First-principles data

At the DFT-LDA level, zinc-blende AlP [F4̄3m] shows a mean electronic relative permittivity of 8.322, a long-wavelength refractive index (mean over directions) of 2.885 and a birefringence (extraordinary less ordinary index) of 0.000. When it is measured, the electronic permittivity is 7.5 (sphalerite, derived from refractive index measurements) and the refractive index is 3.027 (zincblende, 300 K).
According to PBE+D3(BJ), SnPtS4 [C2/m] (+3% biaxial strain in the (001) plane) (remark: doubtful) has a mean electronic relative permittivity of 10.27 and a long-wavelength refractive index (mean over directions) of 3.205.
According to DFT-LDA, CsAu [Pm-3m] (remark: doubtful) has a mean electronic relative permittivity of 7.131 and a long-wavelength refractive index (mean over directions) of 2.671.
At the DFT (PBEsol) level, Br₃Cd₂Cl₃Cs₂ [R3̄m] (remark: doubtful) shows a mean electronic relative permittivity of 4.021 and a long-wavelength refractive index (mean over directions) of 2.005.
At the DFT (PBEsol) level, La₂NiO₆Zn [R3̄] (uniaxial strain ε = +1.5% along [0001]) (remark: doubtful) shows a mean electronic relative permittivity of 10.08 and a long-wavelength refractive index (mean over directions) of 3.175.
At the DFT (PBE) level, Cs2TeI6 [Fm-3m] shows a mean electronic relative permittivity of 4.801, a long-wavelength refractive index (mean over directions) of 2.191 and a birefringence (extraordinary less ordinary index) of 0.000.
At the DFT (PBEsol) level, BN [F4̄3m] (under 3 GPa) shows a mean electronic relative permittivity of 4.624, a long-wavelength refractive index (mean over directions) of 2.150 and a birefringence (extraordinary less ordinary index) of 0.000. In experiments on BN (F-43m) at ambient pressure, the electronic permittivity is 4.5. In experiments on BN (hexagonal layered (hBN), P63/mmc) at ambient pressure, the size of the birefringence is 0.9 (single crystal, at 250 nm, optically negative, imaging spectroscopic ellipsometry). In experiments on BN (zincblende, F-43m) at ambient pressure, the refractive index is 2.117 (visible range).
At the DFT-LDA level, CdSSeZn [P3m1] (remark: doubtful) shows a mean electronic relative permittivity of 7.264 and a long-wavelength refractive index (mean over directions) of 2.695.